r2SCAN predicts that NaRh5P3 in Pnma has an E_f of -0.8 eV/atom. r2SCAN gives VMoC in Pna21 a magnetization M of 0.0 Bohr magnetons per atom. r2SCAN gives the (100) surface of Si5O4N4 in Pca21 a surface energy of 2.2 J/m2. r2SCAN predicts that MnNiSi in F-43m has a magnetization M of 1.1 Bohr magnetons per atom. In experiments on MnNiSi (Pnma), the net moment is 0.873 μB/atom. r2SCAN predicts that a (010) slab of CoSc9Ga2Ta3Nb9O48 in P1 (on: anion) has a H adsorption energy at an anion site of -1.54 eV. r2SCAN gives Hf3S4 in P63/m a volume per atom of 22 Å³/atom. r2SCAN gives CaTbPd2P2 in P63/mmc (remark: 4f levels left out) a calculated bandgap energy of 0.0 eV. r2SCAN gives HfNb11N20 in Pm a volume per atom of 13 Å³/atom.